Simulation summary

Cs₂LiAuF₆ (I4/mmm, No. 139), +6.75% shear, axes [110] and [001] by r2SCAN (remark: doubtful: two programs disagree under PBEsol) -> computed smallest direct gap 2.359 eV
rock salt MgSe, 6 GPa by HSE06 -> computed smallest direct gap 4.151 eV [observed: MgSe (zincblende, F-43m) at ambient pressure: band gap 4.0 eV]
PGaSO6 (P312) by r2SCAN -> computed smallest direct gap 1.240 eV
ordered BaSe₀.₇₅Te₀.₂₅ (I4/mmm, No. 139), under uniaxial strain of +0.5% in the [110] direction by mBEEF -> computed smallest direct gap 2.576 eV
VNO (P2₁/c, No. 14), at the lattice parameters of NbNO by B1WC -> computed smallest direct gap 1.389 eV
PbO (Pnma, No. 62) by LDA -> computed smallest direct gap 1.865 eV [observed: PbO (P4/nmm): smallest direct gap 2.84 eV (300 K, optical absorption)]
high-temperature hexagonal BaAl₂O₄, uniaxially strained by +3% along [0001], zero transverse strain by B1WC -> computed smallest direct gap 5.535 eV [observed: BaAl2O4 (P63): optical gap 6.5 eV (roughly, at 10 K, by ultraviolet excitation spectroscopy, on a powder)]
ilmenite-type CuVO₃ (R3̄, No. 148) by HSE06 -> computed smallest direct gap 1.790 eV
SnPb3F4Br4 (Cm) by optB88-vdW (remark: doubtful: the cells may differ in a second way, such as a distortion that only some of them made, so their differences needn't come from the stated change) -> computed smallest direct gap 2.861 eV
Ca₂AuP (Fm3̄m, No. 225) by B1WC -> computed smallest direct gap 0.834 eV
Sn₄S₇O (P1, No. 1) by HSE06 -> computed smallest direct gap 2.637 eV
Li₂CdSiSe₂Te₂ (C2, No. 5) by AM05 -> computed smallest direct gap 1.593 eV
Sn₂HfGeN₄ (Cm, No. 8) by RS-DDH -> computed smallest direct gap 2.288 eV
antiperovskite Ca₃SnO (Pm3̄m, No. 221), (111) plane strained biaxially by +1.5% by HSE06 -> computed smallest direct gap 0.421 eV, elastic strain energy 4.519 meV per atom, average in-plane stress (tensile positive) 2.084 GPa
ordered Si₀.₅Ge₀.₅ (P6̄m2, No. 187) by evGW0@PBEsol -> computed smallest direct gap 1.169 eV
ordered In₀.₅Ga₀.₅P₀.₂₅Sb₀.₇₅ (Cm, No. 8), 1.5 GPa by OFR2 -> computed smallest direct gap 0.203 eV